Calculated properties

Within TM, hexagonal CoTiGe [P-62m] is found to have a density of states within about 0.2 eV of the Fermi level of 0.696 states/eV per atom, a spin polarisation near the Fermi level of 16.93 % and a largest spin moment on one atom of 0.312 μB.

Within PBEsol+D3(BJ), SnHgZnTe3 [I4mm] (at 1 GPa) is found to have a density of states within about 0.2 eV of the Fermi level of 0.382 states/eV per atom.

Within r2SCAN, orthorhombic FeB (iron monoboride) [Pnma] (AFM, alternating (010) planes) is found to have a density of states within about 0.2 eV of the Fermi level of 0.418 states/eV per atom and a largest spin moment on one atom of 1.614 μB. As measured, FeB (Pnma) has an ordered moment of 1.1 μB (for Fe, 4 K, magnetisation).

tetragonal Cu4Sc3 [I4/mmm] was studied in BLYP, where its density of states within about 0.2 eV of the Fermi level equals 0.720 states/eV per atom, its spin polarisation near the Fermi level equals 29.86 % and its largest spin moment on one atom equals 0.254 μB.

V7Cr [I4/mmm] was studied in optB86b-vdW, where its density of states within about 0.2 eV of the Fermi level equals 1.610 states/eV per atom.

Within PBEsol, Pt5Ag3 [Amm2] (+0.5% biaxial strain in the (001) plane) is found to have a density of states within about 0.2 eV of the Fermi level of 0.805 states/eV per atom, an energy relative to the unstrained cell of 0.831 meV/atom and a mean in-plane stress, positive in tension of 1.647 GPa.

monoclinic Sr2FeNbO6 (strontium iron niobate) [C2/m] was studied in LDA (remark: not the ground state), where its density of states within about 0.2 eV of the Fermi level equals 0.368 states/eV per atom, its spin polarisation near the Fermi level equals -0.13 % and its largest spin moment on one atom equals 3.444 μB.

Within PBEsol, ZrIn2Ga [I4/mmm] is found to have a density of states within about 0.2 eV of the Fermi level of 0.306 states/eV per atom and a mean Fermi velocity of 7.091 10⁵ m/s.

Within PBEsol, orthorhombic NiFeCu2Co6 [Amm2] is found to have a density of states within about 0.2 eV of the Fermi level of 0.892 states/eV per atom, a spin polarisation near the Fermi level of -61.03 % and a largest spin moment on one atom of 2.450 μB.

Within optB88-vdW, monoclinic InAu6Ti [C2/m] is found to have a density of states within about 0.2 eV of the Fermi level of 0.370 states/eV per atom.

Sn2PbBi2 [I4/mmm] (on the lattice of Sn2HgBi2) was studied in r2SCAN+SOC (remark: doubtful), where its density of states within about 0.2 eV of the Fermi level equals 0.473 states/eV per atom.

Within r2SCAN, MnCo2In3 [P4/mmm] is found to have a density of states within about 0.2 eV of the Fermi level of 0.691 states/eV per atom, a spin polarisation near the Fermi level of -53.24 % and a largest spin moment on one atom of 3.930 μB.

trigonal InTe2 [P-3m1] was studied in r2SCAN+SOC, where its density of states within about 0.2 eV of the Fermi level equals 0.545 states/eV per atom and its mean Fermi velocity equals 6.960 10⁵ m/s.

tetragonal NiTi8 [I4/mmm] was studied in PBEsol, where its density of states within about 0.2 eV of the Fermi level equals 1.701 states/eV per atom.

tetragonal Al5Co2Ti [I4/mmm] was studied in HSE12, where its density of states within about 0.2 eV of the Fermi level equals 0.223 states/eV per atom.

rhombohedral Pd3Se2 [R32] was studied in rev-vdW-DF2, where its density of states within about 0.2 eV of the Fermi level equals 0.401 states/eV per atom, its shear modulus (Hill average) equals 29.62 GPa, its Young's modulus (Hill average) equals 80.53 GPa, its elastic constant C11 equals 147.2 GPa, its elastic constant C12 equals 98.29 GPa and its elastic constant C13 equals 56.80 GPa.

Within r2SCAN, ScNiBi2 [P4/nmm] (at 1.5 GPa) is found to have a density of states within about 0.2 eV of the Fermi level of 0.582 states/eV per atom.

Within MGGAC, orthorhombic ZnCu2MgO4 [Pmm2] is found to have a density of states within about 0.2 eV of the Fermi level of 0.277 states/eV per atom.

tetragonal Ru8Pt [I4/mmm] was studied in r2SCAN+SOC, where its density of states within about 0.2 eV of the Fermi level equals 1.020 states/eV per atom.

Ta7Co [Pm-3] (-0.75% biaxial strain in the (001) plane) was studied in r2SCAN, where its density of states within about 0.2 eV of the Fermi level equals 0.910 states/eV per atom, its energy relative to the unstrained cell equals 2.220 meV/atom and its mean in-plane stress, positive in tension equals -2.807 GPa.

trigonal MnCo [P3m1] was studied in LDA, where its density of states within about 0.2 eV of the Fermi level equals 1.463 states/eV per atom, its mean Fermi velocity equals 2.386 10⁵ m/s, its spin polarisation near the Fermi level equals -0.07 % and its largest spin moment on one atom equals 1.163 μB.

MnFeGe [Pmmn] was studied in PBEsol, where its density of states within about 0.2 eV of the Fermi level equals 0.599 states/eV per atom, its spin polarisation near the Fermi level equals -43.69 %, its largest spin moment on one atom equals 2.718 μB, its magnetocrystalline anisotropy (positive for an easy axis) equals -0.053 meV/atom, its magnetocrystalline anisotropy per volume (positive for an easy axis) equals -0.672 MJ/m³ and its orbital moment of the most magnetic element equals 0.028 μB.

Within vdW-DF2, tetragonal GaAuCu2Se4 [I-42m] (-1% (100) biaxial strain) (remark: doubtful: the average over energy may be far from the value at the Fermi level itself, and can even change the other way) is found to have a density of states within about 0.2 eV of the Fermi level of 0.613 states/eV per atom.

Within r2SCAN, rhombohedral Cr2V3 [R-3m] (in the V3Mo2 lattice) is found to have a density of states within about 0.2 eV of the Fermi level of 1.139 states/eV per atom.